{"compound": "FeSi-type RuSi", "space_group": "P213", "system": "Ge substituting for Si, 1 in 16", "method": "HSE06@PBE", "calculated width of the largest electronic gap close to EF [eV]": 0.668, "calculated gap between the highest occupied and lowest unoccupied levels [eV]": 0.668, "experiment": "undoped RuSi (P213): band gap = 0.26 eV (electrical transport)"}
{"compound": "InBP₂(11-20) surface", "space_group": "R3m", "system": "film thickness 7.2 Å", "method": "PBE+D3(BJ)", "remark": "doubtful: it includes the strain energy of another functional's geometry", "surface energy γ [J/m2]": 0.33}
{"compound": "rhombohedral tungsten disulphide", "system": "free-standing 2D crystal, 2-layer-thick film", "method": "r2SCAN+rVV10", "reciprocal of the direction-averaged inverse hole effective mass [m_e]": 0.989}
{"compound": "lanthanum hexaboride(110) surface", "space_group": "Pm-3m", "system": "film thickness 14.7 Å", "method": "GGA-PBE", "calculated bandgap [eV]": 0.00}
{"compound": "Zr₃Ge₃N₈", "space_group": "R-3m", "system": "neutral vacant Zr site (4-fold site), calculated in a cell of 28 atoms", "method": "GGA-PBEsol", "average outward relaxation of the first-neighbor shell around the defect [Å]": 0.269, "maximum host-atom displacement [Å]": 0.334}
{"compound": "ThSb2", "space_group": "P4/nmm", "system": "(100) surface, 4.4 Å film", "method": "r²SCAN", "mean NN distance [Å]": 3.017, "film thickness measured between the outermost atomic centers [Å]": 3.794, "shortest interatomic contact [Å]": 2.949}
{"compound": "zirconium molybdate", "space_group": "P-3m1", "method": "r2SCAN+D3(BJ)", "a [Å]": 5.909, "lattice constant c [Å]": 5.695, "ρ [g/cm³]": 3.965, "mean NN distance [Å]": 1.784, "average interlayer spacing [Å]": 5.695, "experiment": "ZrMo2O8 (monoclinic, C2/c): density = 4.771 g/cm³ (powder, X-ray density, X-ray diffraction)"}
{"compound": "boron nitride", "space_group": "P-6m2", "system": "free-standing 2D crystal, 4-layer-thick film", "method": "LDA", "remark": "doubtful", "ionization potential (IP) [eV]": 6.22}
{"compound": "Ni₃Sn₄(110) surface", "space_group": "C2/m", "system": "film thickness 3.8 Å", "method": "GGA-PBEsol", "electronic DOS in a window of about ±0.2 eV centered on the Fermi energy [states/eV per atom]": 0.736}
{"compound": "MnB2", "space_group": "P6/mmm", "system": "(11-20) surface, 6.0 Å film", "method": "GGA-PBE", "remark": "not the ground state", "surface energy γ [J/m2]": 2.31}
{"compound": "TaNbCN", "space_group": "R3m", "system": "O at the N position, doped with 25% oxygen", "method": "GGA-PBE", "electronic DOS in a window of about ±0.4 eV centered on the Fermi energy [states/eV per atom]": 0.317}
{"compound": "AuCrS₂", "space_group": "R-3m", "system": "neutral vacant Au site, calculated in a cell of 28 atoms", "method": "GGA-PBE", "average outward relaxation of the first-neighbor shell around the defect [Å]": -0.064, "maximum host-atom displacement [Å]": 0.086}
{"compound": "Au3Mg2", "space_group": "P-3m1", "system": "(0001) surface, 16.8 Å film", "method": "r²SCAN", "work function [eV]": 3.42}
{"compound": "LiBeP", "space_group": "P4/nmm", "system": "(100) surface, 5.4 Å film", "method": "PBE+D3(BJ)", "remark": "doubtful: it includes the strain energy of another functional's geometry", "surface energy γ [J/m2]": 1.18}
{"compound": "TiMo2S4", "space_group": "C2/m", "system": "(010) surface, 4.7 Å film", "method": "LDA", "surface energy γ [J/m2]": 1.38}
{"compound": "Ta₂VC₃(001) surface", "space_group": "Immm", "system": "film thickness 18.6 Å", "method": "GGA-PBE", "mean NN distance [Å]": 2.146, "film thickness measured between the outermost atomic centers [Å]": 17.01, "shortest interatomic contact [Å]": 2.068}
{"compound": "AgCuSn(001) surface", "space_group": "I4/mmm", "system": "film thickness 6.6 Å", "method": "GGA-PBEsol", "calculated bandgap [eV]": 0.00}
{"compound": "chalcopyrite cadmium germanium phosphide(110) surface", "space_group": "I-42d", "system": "film thickness 8.1 Å", "method": "GGA-PBEsol", "ionization potential (IP) [eV]": 5.34}
{"compound": "Hf₂GeSiO₈", "space_group": "C2", "system": "Ta at the Hf position (site 2 of 2), 1 in every 4 substituted", "method": "GGA-PBE", "a [Å]": 6.833, "b [Å]": 10.50, "lattice constant c [Å]": 4.831, "doped-site bond distance d_avg, averaged over the 8 nearest neighbours [Å]": 2.189, "volumetric strain based on volume per atom [%]": -0.820}
{"compound": "Cd₂ZrO₄", "space_group": "Fd-3m", "system": "neutral vacant O site, 28-atom cell, chemical potentials of the pure elements", "method": "GGA-PBE", "formation energy [eV]": 4.09}
{"compound": "SnGe₂STe₂(010) surface", "space_group": "Cm", "system": "film thickness 6.3 Å", "method": "PBE0@PBE", "calculated smallest direct gap [eV]": 1.842}
{"compound": "Th₂CoN₃(100) surface", "space_group": "Immm", "system": "film thickness 7.0 Å", "method": "GGA-PBEsol", "work function [eV]": 3.30}
{"compound": "Fe₃Ni₂", "space_group": "C2/m", "method": "EAM (force field)", "mean atomic volume [Å³ per atom]": 11.1}
{"compound": "ZrSn₂Se₃S₃", "system": "free-standing 2D crystal", "method": "GGA-PBE", "reciprocal of the direction-averaged inverse hole effective mass [m_e]": 0.328}